Calculated properties

ordered Mg0.25Cd0.125Zn0.625Se in R3m (-3% equibiaxial strain in (0001)) was studied in DFT (PBE), where its unit cell dimension a equals 4.012 Å, its cell length c equals 83.15 Å, its crystallographic density D_x equals 4.811 g/cc, its mean nearest-neighbour (NN) spacing equals 2.490 Å, its shortest Cd–X distance (X in the first shell) equals 2.605 Å and its first-shell Cd bond distance (max.) equals 2.650 Å.

Within DFT (PBEsol), T2-MgAl2C2 in P-3m1 (-0.8% equibiaxial strain in (11-20)) is found to have a unit cell dimension a of 3.357 Å, a cell length c of 5.726 Å, a crystallographic density D_x of 3.022 g/cc, a mean nearest-neighbour (NN) spacing of 2.090 Å, a shortest C–X distance (X in the first shell) of 1.996 Å and a first-shell C bond distance (max.) of 2.187 Å. As measured, unstrained MgAl2C2 (P-3m1) has a = 3.377, c = 5.817 Å (298 K, diffraction).

hexagonal Y2O2S in P-3m1 (+2% biaxial strain in the (11-20) plane) was studied in DFT (PBE), where its unit cell dimension a equals 3.848 Å, its cell length c equals 6.751 Å, its crystallographic density D_x equals 4.723 g/cc, its mean nearest-neighbour (NN) spacing equals 2.398 Å, its shortest S–X distance (X in the first shell) equals 2.904 Å and its first-shell S bond distance (max.) equals 2.949 Å. In the lab, unstrained Y2O2S (hexagonal, P-3m1) shows a = 3.788, c = 6.591 Å. In the lab, unstrained Y2O2S (trigonal, P-3m1) shows a density of 4.86 g/cm³ (293 K).

Within DFT (PBE), ordered CuCoAs0.5Sb0.5 in P4mm (under uniaxial strain of +1.5% in the [110] direction) is found to have a unit cell dimension a of 3.888 Å, a cell length c of 5.821 Å, a crystallographic density D_x of 8.334 g/cc, a mean nearest-neighbour (NN) spacing of 2.478 Å, a shortest Cu–X distance (X in the first shell) of 2.529 Å and a first-shell Cu bond distance (max.) of 2.781 Å.